Simulation summary

KNaPH (P3m1), (11-20) surface plane, 14.9 Å film | r2SCAN+D3(BJ)-ATM | calculated band gap: 1.27 eV
AgGaGeSe$_{4}$ (I-4) | r2SCAN meta-GGA | lattice constant a: 5.833 Å | lattice constant c: 10.49 Å
α-UO3 (P-3m1), (10-10) surface, 19.5 Å film | N12-SX (remark: doubtful: the step to a band edge, which was taken from another method's bands, may not hold here) | calculated band gap: 3.64 eV; vs experiment: UO3 (P-3m1): band gap 2.26 eV (film, UV-vis spectroscopy)
NaAlSe$_{2}$ (I-42d), Br incorporated on the Se sublattice ($\mathrm{Br_{Se}}$), 1 in 16 | DFT-LDA (remark: doubtful: the moment doesn't fit the electron count, so bands are partly filled on this k-mesh) | net spin moment of the cell: 0.750 μB | largest spin moment on one atom: 0.067 μB